Crystal	Symmetry	Theory	Remark	Result	measured
orthorhombic Li3BiO4	Pmn21	HSE	-	theoretical smallest direct gap 2.96 eV	-
monoclinic In2F3	P21/c	HSE	-	theoretical smallest direct gap 2.99 eV; theoretical fundamental gap including spin–orbit effects 2.62 eV	-
orthorhombic Fe2Mo3O12	-	r²SCAN+U	-	theoretical smallest direct gap 2.95 eV	-
orthorhombic MgZn2S3	Cmc21	r²SCAN+rVV10	-	theoretical smallest direct gap 3.24 eV	-
monoclinic Sr2TiO(AsO4)2	P21/c	HSE	-	theoretical smallest direct gap 5.01 eV; density 4.64 g/cm³; ΔE vs. competing phases -10 meV/atom	-
monoclinic Mg3Ga2Se6	C2	HSE	-	theoretical smallest direct gap 2.53 eV	-
monoclinic Li3Zn2SbO6	C2/m	HSE	-	theoretical smallest direct gap 4.78 eV; density 5.31 g/cm³; ΔE vs. competing phases 22 meV/atom	-
orthorhombic Na2PdO2	Immm	HSE	-	theoretical smallest direct gap 3.76 eV	-
orthorhombic Cu2CdIn2Se5	C2221	HSE	-	theoretical smallest direct gap 0.90 eV; density 5.59 g/cm³; ΔE vs. competing phases 4 meV/atom	-
rhombohedral Bi2Sn3Te6	R-3m	HSE	-	theoretical smallest direct gap 0.56 eV	-
orthorhombic AgTaWO6	Ima2	HSE	-	theoretical smallest direct gap 4.22 eV; theoretical fundamental gap including spin–orbit effects 3.85 eV; density 6.78 g/cm³; ΔE vs. competing phases 19 meV/atom	-
rhombohedral ordered Ba0.8Sr0.2O	R-3m	HSE	-	theoretical smallest direct gap 3.50 eV	-
NdBi2O4Cl	P4/mmm	HSE	4f levels left out	theoretical smallest direct gap 2.70 eV	-
stillwellite-type CaBPO5	-	HSE	-	theoretical smallest direct gap 7.38 eV	-
monoclinic La2CrO6	C2/c	HSE	-	theoretical smallest direct gap 3.30 eV	band gap 2.39 eV (powder, diffuse reflectance absorption edge)
monoclinic Er2Si2O7	P21/c	HSE	4f levels left out	theoretical smallest direct gap 6.78 eV	-
Rb2Te5	C2/m	HSEsol	-	theoretical smallest direct gap 1.10 eV; theoretical fundamental gap including spin–orbit effects 0.76 eV; density 5.02 g/cm³; ΔE vs. competing phases -12 meV/atom	-
tetragonal ordered Hg0.8Cd0.2Se	I-4m2	HSE	-	theoretical smallest direct gap 0.12 eV	-
tetragonal Ba4OF6	P42/nmc	HSE	-	theoretical smallest direct gap 5.03 eV	-
tetragonal NaSr2UF8	I4/mmm	r²SCAN+U	-	theoretical smallest direct gap 1.60 eV	-
orthorhombic Cs5BiO	Immm	HSE06+D3	-	theoretical smallest direct gap 0.84 eV; theoretical fundamental gap including spin–orbit effects 0.54 eV; density 5.19 g/cm³; ΔE vs. competing phases 8 meV/atom	-
KPrTe2	R-3m	HSE	4f levels left out	theoretical smallest direct gap 2.65 eV	-
rhombohedral Ca3Ir2O9	R-3c	HSE	-	theoretical smallest direct gap 2.08 eV; theoretical fundamental gap including spin–orbit effects 1.78 eV	-
monoclinic Mn7Si3O14	P21	HSE	-	theoretical smallest direct gap 2.20 eV	-